NaGaH4 (Cmcm): calculated and measured properties

Volume. Experiment gives 13.32 Å³/atom (diffraction). Calculations give 12.79 Å³/atom with PBEsol, 11.82 Å³/atom with LDA, 12.63 Å³/atom with r2SCAN+rVV10, 13.64 Å³/atom with PBE, 13 Å³/atom with r2SCANh, 12.94 Å³/atom with optB88-vdW, 12.99 Å³/atom with r2SCAN, 14.22 Å³/atom with GAM, 12.54 Å³/atom with r2SCAN+D3(BJ) and 12.69 Å³/atom with PET-MAD-S 1.6+D3(BJ) (machine-learned potential).